Simulation summary

PBEsol gives CuAgIn2S2Se2 [#1] an average volume per atom of 23.8 Å^3/atom.

HISS predicts that Zr4SnPN2 [#187] has an average volume per atom of 16.0 Å^3/atom.

PBEsol+U gives BaMgOPo [#186] an average volume per atom of 27.7 Å^3/atom.

WC gives In3Sn [#221] an average volume per atom of 25.9 Å^3/atom.

HSE06 gives TiAgGa2 [P4/mmm] an average volume per atom of 16.0 Å^3/atom.

PBEsol predicts that YVO4 [#13] (remark: doubtful: it relaxed to a cell whose proportions differ from the given one's by over 8%) has an average volume per atom of 11.5 Å^3/atom. When YVO4 (I41/amd) is measured, the volume is 13.28 Å³/atom (diffraction).

BEEF-vdW gives Sn3NbGa2N2 [#156] an average volume per atom of 20.1 Å^3/atom.

HSE06+D3(BJ) gives LuGaTe3 [#36] an average volume per atom of 31.2 Å^3/atom.

HSE06 predicts that Cs2LiAlCl6 [#225] (+2.25% biaxial strain parallel to (111)) has an average volume per atom of 27.1 Å^3/atom.

MS-PBEl predicts that PtS [P42/mmc] (-3% biaxial strain in the (100) plane) has an average volume per atom of 17.9 Å^3/atom. Measurements on unstrained PtS (P42/mmc) find a volume of 18.36 Å³/atom (diffraction).

LDA gives CuSn2 [#225] an average volume per atom of 21.1 Å^3/atom.

HISS gives Sr2Si2AsP3 [#5] an average volume per atom of 23.4 Å^3/atom.